Calculated properties

With r²SCAN+rVV10, we obtain for Cd₃SeTe₂ (P3̄m1, No. 164) (at 4.5 GPa) an electronic DOS in a window of about ±0.2 eV centered on the Fermi energy of 0.233 states/eV per atom.

Calculations on HgMg3S4 (P3m1) with SevenNet-0 (machine-learned potential) yield an incompressibility of 51 GPa.

Calculations on In₂HfGeO₇ (Cm, No. 8) (in the In₂HfSiO₇ lattice) with LAK yield a calculated band gap E_g of 3.41 eV.

With WC, we obtain for CaCu5-type lanthanum pentanickel (under biaxial strain of +1.6% in the (0001) plane, other dimensions fixed) a magnetic moment of 0.20 μB/atom.

With DFT-PBE, we obtain for CaFeO₂ (Cmmm, No. 65) (remark: not the ground state) an E_f of -1.79 eV atom⁻¹.

With DFT-PBE, we obtain for ordered In₀.₇₅Ga₀.₂₅N (Pm, No. 6) (+1% equibiaxial strain in (001)) a volume of 15.1 Å^3/atom.

Calculations on SrFePt (Imma) (+2.4% uniaxial strain along [100]) with DFT-PBEsol yield an electronic DOS in a window of about ±0.2 eV centered on the Fermi energy of 0.830 states/eV per atom, a near-E_F spin polarization of -56.23 %, a largest on-site spin moment of 2.651 μ_B, a strain-induced change in total energy of 3.354 meV/atom and a tension-positive uniaxial stress of 2.199 GPa.

Calculations on TaNbTe₅ (Pm, No. 6) with PET-OMAD-S (machine-learned potential) yield a frequency of the lowest Γ-point optical mode (negative values denote imaginary frequencies) of 18.23 cm-1.

Calculations on AuCuSb2 (P-3m1) with PET-OMat-S (machine-learned potential) yield a volume of 22.1 Å^3/atom.

As measured, YBi2O4Cl (P4/mmm) has a band gap of 2.5 eV (powder, diffuse reflectance). With HSE06@PBE, we obtain for YBi2O4Cl (P4/mmm) a calculated band gap E_g of 2.42 eV.

Calculations on Ni₂CoInBi (P3m1, No. 156) with SevenNet-0 (machine-learned potential) (remark: doubtful: it relaxed to a cell whose proportions differ from the given one's by over 8%) yield an E_f of 0.10 eV atom⁻¹.

With r²SCAN0, we obtain for Mg2STe (P3m1) a calculated minimum direct energy gap of 3.400 eV.

Calculations on modified pyrochlore RbNiCrF₆ (Imma, No. 74) with DFT (r2SCAN) yield a largest on-site spin moment of 2.860 μ_B.

With PET-OMat-S (machine-learned potential), we obtain for fluorite-type platinum dialuminide a polycrystalline longitudinal sound velocity of 4.506 km/s, a polycrystalline transverse sound velocity of 1.600 km/s and an elastic Debye temperature θ_D of 208.0 K.

Calculations on MgZn₅S₆ (Cm, No. 8) (at 2 GPa) with DFT-PBE yield a reciprocal of the direction-averaged inverse hole effective mass of 0.504 m_e.

Calculations on CoNi₃Si₄ (Pm, No. 6) (+3% equibiaxial strain in (010)) with DFT-PBE yield a volume of 12.2 Å^3/atom.

With DFT (r2SCAN), we obtain for Co₂Ni₂SnSi₇ (Fmm2, No. 42) a volume of 13.5 Å^3/atom.

With LAK, we obtain for sodium zinc orthosilicate (C222₁, No. 20) a calculated band gap E_g of 3.84 eV.

In experiments on Ni (Fm-3m), the ordered moment is 0.62 μB (for Ni, neutron scattering). With DFT (r2SCAN), we obtain for nickel an electronic DOS in a window of about ±0.2 eV centered on the Fermi energy of 1.258 states/eV per atom, a mean magnitude of the group velocity on the Fermi surface of 3.490 10⁵ m/s, a near-E_F spin polarization of -77.17 % and a largest on-site spin moment of 0.829 μ_B.

Calculations on Zn₃Ga₂O₆ (R3m, No. 160) with DFT-PBE yield an electron band mass of 0.20 m_e.

Measurements on ZnO (zincite, P63mc) find a density of 5.606 g/cm³. Calculations on zinc oxide (P4₂/mmc, No. 131) with DFT-PBE yield a cell parameter a of 3.025 angstrom, a c of 5.411 angstrom, a density ρ of 5.457 g cm⁻³, a mean nearest-neighbour (NN) spacing of 2.029 angstrom and a shortest Zn nearest-neighbor distance of 2.029 angstrom.

Calculations on LaBiAl2O6 (R32) (at 7.5 GPa) with DFT-PBEsol yield an electron band mass of 0.30 m_e.

With PBE+SOC, we obtain for ordered TiSi₀.₅Ge₀.₅ (C2/m, No. 12) an electronic DOS in a window of about ±0.2 eV centered on the Fermi energy of 0.533 states/eV per atom.

In experiments on unstrained CsI (CsCl structure, Pm-3m), the refractive index is 1.7876 (at 589 nm, 298 K). In experiments on unstrained CsI (Pm-3m), the electronic permittivity is 3.02. With DFT-PBEsol, we obtain for NaCl-type cesium iodide (+2% equibiaxial strain in (111)) a frequency of the lowest Γ-point optical mode (negative values denote imaginary frequencies) of 58.17 cm-1, a direction-averaged optical dielectric constant of 2.857, a mean long-wavelength refractive index of 1.690 and a signed birefringence (n_ε − n_ω) of -0.010.

With DFT-PBEsol, we obtain for Mo₂CoNi (Pmmm, No. 47) an electronic DOS in a window of about ±0.2 eV centered on the Fermi energy of 0.836 states/eV per atom and a mean magnitude of the group velocity on the Fermi surface of 3.287 10⁵ m/s.

In experiments on TiO2 (anatase, I41/amd), the hole mass is 0.8 m_e (298 K). With DFT-PBE, we obtain for titanium dioxide (P4₂/nmc, No. 137) (remark: doubtful) a reciprocal of the direction-averaged inverse hole effective mass of 1.229 m_e.

Calculations on RbNaSe (F-43m) with DFT-PBE yield a volume of 36.7 Å^3/atom.

Calculations on Pt3Zn (Pm-3m) (on the lattice of Pt3Sn) with DFT-PBEsol yield an incompressibility of 138 GPa.

Calculations on Mg3ZnSe4 (Cm) with DFT-PBE yield an electron band mass of 0.17 m_e.

Calculations on GaSbTe₃ (R3m, No. 160) with rVV10 (remark: doubtful: it includes the strain energy of another functional's geometry) yield an E_f of -0.09 eV atom⁻¹.

Calculations on dimolybdenum carbide (Fd3̄m, No. 227) (in the Ti₂C lattice) with DFT-PBE yield an electronic DOS in a window of about ±0.4 eV centered on the Fermi energy of 0.593 states/eV per atom.

As measured, NiZn (Pm-3m) has a = 2.914 Å (β, CsCl type, high-temperature phase). Calculations on β-NiZn (Pm3̄m, No. 221) with DFT-PBE yield a density ρ of 8.548 g cm⁻³, a mean nearest-neighbour (NN) spacing of 2.502 angstrom, a cell parameter a of 2.889 angstrom and a mean distance between the zinc site and the 8 closest atoms of 2.502 angstrom.